{"compound": "cubic Bi3In5O12", "space_group": "Ia-3d", "method": "r2SCANh", "magnetic moment [μB per atom]": 0.00}
{"compound": "monoclinic BaCu2O4", "space_group": "C2/m", "method": "r2SCAN+rVV10", "magnetic moment [μB per atom]": 0.00}
{"compound": "hexagonal TaAlB4", "space_group": "P6/mmm", "method": "r2SCAN", "bulk modulus [GPa]": 239}
{"compound": "Sr4Bi2Se", "space_group": "I-42d", "method": "r2SCAN", "bulk modulus [GPa]": 31}
{"compound": "tetragonal PdAg2", "space_group": "I4/mmm", "method": "r2SCAN+rVV10", "magnetic moment [μB per atom]": 0.00}
{"compound": "Ni16Si31B", "space_group": "I-43m", "method": "r2SCAN", "formation energy [eV per atom]": -0.32}
{"compound": "trigonal Al13AsP10S3", "space_group": "P3", "method": "r2SCAN+rVV10", "density [g/cm³]": 2.45, "energy above competing phases [meV/atom]": 22, "cohesive energy [eV/atom]": 4.37}
{"compound": "trigonal Ni3Th9O16", "space_group": "P-3m1", "method": "r2SCAN", "density [g/cm³]": 10.02, "energy above competing phases [meV/atom]": 45, "cohesive energy [eV/atom]": 7.64, "states at Fermi level [per eV per atom]": 0.12}
{"compound": "monoclinic NdTa3O9", "space_group": "P21/m", "method": "r2SCAN", "hole self-trapping energy [eV]": 1.03, "depth of the self-trapped hole's level [eV]": 2.45}
{"compound": "(112)-oriented α-Pt2Si surface", "method": "r2SCAN+rVV10", "surface energy [J/m²]": 1.84}
{"compound": "orthorhombic K2AgBi", "space_group": "Cmcm", "method": "r2SCAN+rVV10", "volume [Å³ per atom]": 34.8, "experiment": "K2AgBi (C2221): volume 35.01 Å³/atom (diffraction)"}
{"compound": "cubic La3Lu2Al3O12", "space_group": "Ia-3d", "method": "HSE06", "calculated band gap [eV]": 5.07}
{"compound": "half-Heusler HfPtSn", "method": "HSE06", "calculated least direct gap [eV]": 2.47, "calculated band gap with spin-orbit coupling [eV]": 1.14}
{"compound": "(0001)-oriented hexagonal Hf5Ge3Si surface", "space_group": "P63/mcm", "method": "r2SCAN", "work function [eV]": 3.65}
{"compound": "Ba3PO2N2H", "space_group": "C2/c", "method": "HSE06's gap, shifted by Allen-Heine-Cardona theory (r2SCAN) and a learned potential's expansion (of a structure that only it relaxed)", "band gap at 300 K, with r2SCAN's phonons [eV]": 3.06}
{"compound": "HfWC2", "space_group": "I41/amd", "system": "(100) surface", "method": "r2SCAN", "work function [eV]": 3.45}
{"compound": "rhombohedral Cu3Ti3O8", "space_group": "R-3m", "method": "r2SCAN", "bulk modulus [GPa]": 131}
{"compound": "(101)-oriented orthorhombic Fe2GaB2 surface", "space_group": "Cmmm", "method": "r2SCAN", "surface energy [J/m²]": 1.83}
{"compound": "monoclinic Pt8AlGe6As", "space_group": "Pm", "method": "OFR2", "magnetic moment [μB per atom]": 0.00}
{"compound": "tetragonal BaTeSe2", "space_group": "P-421m", "method": "r2SCAN+rVV10", "shear modulus [GPa]": 25, "Young's modulus [GPa]": 61}
{"compound": "orthorhombic Cr2MnC2", "space_group": "Cmcm", "method": "r2SCAN", "magnetic moment [μB per atom]": 0.00}
{"compound": "V13S24", "space_group": "C2/m", "method": "r2SCAN", "remark": "the magnetic order is undecided", "largest atomic moment [μB]": 1.52, "magnetisation [T]": 0.13, "size of the spin polarisation at Fermi level [%]": 25}
{"compound": "monoclinic ordered Mg0.5Zn0.5BeTe2", "space_group": "Pc", "method": "r2SCAN+rVV10", "volume [Å³ per atom]": 26.3}
{"compound": "orthorhombic Ag5Nb8O24", "space_group": "P222", "method": "r2SCAN", "density [g/cm³]": 5.95, "energy above competing phases [meV/atom]": 31, "cohesive energy [eV/atom]": 5.83, "states at Fermi level [per eV per atom]": 0.15}